DFT results

Calculations on hexagonal chromium titanium aluminum carbide (#194) with TASK yield a net moment of 0.62 μB/atom. Calculations on tetragonal HfCo₂Al₅ (#139) with vdW-DF2 yield a density of states within about 0.2 eV of the Fermi level of 0.462 states/eV per atom. With LDA, we obtain for tetragonal MnPd (#123) (uniaxial [001] strain of +1.5%) a net moment of 0.00 μB/atom. Calculations on tetragonal YBiO₄ (#141) (-2.4% isotropic strain within the (001) plane) with PBEsol yield a mean electron mass of 0.23 m_e. Calculations on orthorhombic TiCoSi (#62) (uniaxial [100] strain of -1%) with r2SCAN yield a reflectance at 589 nm of 55.47 %, a refractive index at 589 nm of 3.687, an extinction coefficient at 589 nm of 3.340, a refractive index at 193 nm of 1.700 and an extinction coefficient at 193 nm of 1.879. With PBEsol, we obtain for TlLi2BiCl6 (R-3) (at 0.5 GPa) a volume of 27.4 Å³/atom. With HSE12, we obtain for tetragonal LaNi₂Sb₂ (#139) a calculated band gap of 0.00 eV. Calculations on tetragonal YPdAl₅ (#123) with PBEsol yield a bulk modulus of 96 GPa. With WC, we obtain for cubic CdVF₆ (#225) (FM state) a net moment of 0.12 μB/atom. With v2-sregTM, we obtain for cubic MnRhCoGe (#216) (uniaxial ε_[111] = +2%, ε⊥ = 0) a density of states within about 0.2 eV of the Fermi level of 0.265 states/eV per atom, a mean Fermi velocity of 6.242 10⁵ m/s, a spin polarisation near the Fermi level of 92.31 % and a largest spin moment on one atom of 3.373 μB. With HLE17, we obtain for trigonal PbMg₂SeTe₂ (#156) a calculated band gap of 1.93 eV. With r²SCAN+SOC, we obtain for tetragonal ScAg₅As (#123) a volume of 19.3 Å³/atom. Calculations on 3R-NbS2 (R3m) with MS2 yield a reflectance at 589 nm of 25.58 %, a refractive index at 589 nm of 3.020, an extinction coefficient at 589 nm of 0.271, a refractive index at 193 nm of 1.972 and an extinction coefficient at 193 nm of 2.133. Calculations on monoclinic WOs₃P₆Sb₂ (#8) with r2SCAN yield a density of 9.904 g/cm³, a mean distance to the nearest neighbour of 2.365 Å, a lattice constant a of 11.15 Å, a lattice constant b of 3.397 Å, a lattice constant c of 10.48 Å and a β of the conventional cell of 90.95 °. Calculations on Mg3MnO4 (Cmmm) with PBEsol yield an elastic Debye temperature of 762.8 K. With r2SCAN, we obtain for rhombohedral Mg₂Sc₂Pt₃ (#166) (-1.5% isotropic strain within the (0001) plane) a density of states within about 0.2 eV of the Fermi level of 0.509 states/eV per atom, an energy relative to the unstrained cell of 5.297 meV/atom and a mean in-plane stress, positive in tension of -3.071 GPa. With r²SCAN+D4, we obtain for C2H5F6N2Sb (P21/c) an energy of formation of -1.28 eV/atom. Calculations on orthorhombic TaNb₂MoW₁₂ (#69) (at 12 GPa) with PBEsol yield a density of states within about 0.4 eV of the Fermi level of 0.425 states/eV per atom. With PBEsol, we obtain for orthorhombic La₃CeCu₂O₈ (#38) (at 2 GPa) a largest spin moment on one atom of 0.053 μB. With HSE03, we obtain for hexagonal Mn₆NiBi₂ (#189) (-2% isotropic strain within the (101̄0) plane) (remark: doubtful) a spin polarisation near the Fermi level of 15.72 %. Calculations on trigonal Ga₅AlN₃P₃ (#156) with HSE06 yield a calculated band gap of 0.00 eV. With vdW-DF3-opt1, we obtain for tetragonal Sr₂Pd₄As₃ (#119) (+1% isotropic strain within the (001) plane) a volume of 20.8 Å³/atom. With vdW-DF-cx, we obtain for rhombohedral HgZn₄S₂Se₃ (#160) (-1.6% isotropic strain within the (101̄0) plane) a calculated band gap of 0.91 eV. With PBEsol, we obtain for tetragonal NaIn₃Sb₂Te₂ (#115) an energy of formation of -0.28 eV/atom. With HSE06, we obtain for orthorhombic NiAg₄ (#71) (in the AuAg₄ lattice) a calculated band gap of 0.00 eV. With revM11, we obtain for triclinic SnTeS₄ (#2) (+0.5% isotropic strain within the (100) plane) a calculated smallest direct gap of 5.991 eV. With LDA, we obtain for monoclinic Rh₂Co (#8) (120-degree spiral spin configuration) a net moment of 0.00 μB/atom. Calculations on cubic AsTe (#225) (uniaxial [001] strain of +0.5%) with PBEsol+SOC yield a calculated band gap of 0.00 eV. With r2SCAN, we obtain for Ta2VWN4 (P3m1) (-2.4% biaxial strain in the (0001) plane) a volume of 9.7 Å³/atom. With HSE06+D3, we obtain for trigonal Hf₂SnS₅Se (#156) (-3% isotropic strain within the (0001) plane) a volume of 22.3 Å³/atom. Calculations on monoclinic Hg₂Tl₄SeS (#10) with SG4 yield a volume of 28.1 Å³/atom. Calculations on cubic UCo₂ (#227) with optB86b-vdW yield a volume of 13.5 Å³/atom. In the lab, it shows a volume of 14.16 Å³/atom (diffraction).